| Formula | Space group | System | Method | Resistivity at 300 K [μΩ cm] | experiment |
|---|---|---|---|---|---|
| B2 MgY | - | - | DFT-r2SCAN | 31.5 | - |
| RuAl | P3m1 | - | DFT-PBEsol | 32.8 | RuAl (Pm-3m): resistivity 14.3 μΩ cm (polycrystal, 300 K, van der Pauw) |
| anti-NiAs-type niobium mononitride | - | -1% (0001) biaxial strain | DFT-r2SCAN | 17.9 | unstrained NbN (fcc, Fm-3m): resistivity 78 μΩ cm |
| alpha-zirconium | - | - | DFT-r2SCAN | 42.0 | resistivity 40 μΩ cm (hcp, 293 K) |
| TiNb2 | P-3m1 | in the unit cell of TiW2 | DFT-PBEsol | 40.3 | - |
| MoPt | Pmma | +2.25% biaxial strain in the (010) plane, other dimensions held | DFT-PBEsol | 24.1 | - |
| Al | Fm-3m | at 3 GPa | DFT-PBEsol | 2.1 | Al (fcc, Fm-3m) at ambient pressure: resistivity 2.7 μΩ cm (bulk) |
| TaMo | Pm-3m | - | DFT-PBEsol | 4.2 | - |